compound	symmetry	case	experiment	functional	remark	result
cubic SrSi₂	P4₁32	-	SrSi2 (I41/amd): formation enthalpy -120.9 kJ/mol (298 K, Knudsen effusion mass spectrometry and weight loss)	revPBE	doubtful: it includes the strain energy of another functional's geometry	formation energy -0.3 eV/atom
In4GaP3Sb2	R3m	(11-20) surface, 4.3 Å film	-	DFT-PBEsol	-	surface energy 0.4 J/m2
WMoSe4	Cm	sheet, 2 layers	Mo0.5W0.5Se2 (monolayer, P63/mmc): optical gap 1.63 eV (monolayer, 12 K, photoluminescence)	PBE0@PBE	-	calculated band gap 2.3 eV
trigonal TaGeSi	P3₂12	-	-	DFT-PBE	doubtful	density of states within about 0.2 eV of the Fermi level 0.364 states/eV per atom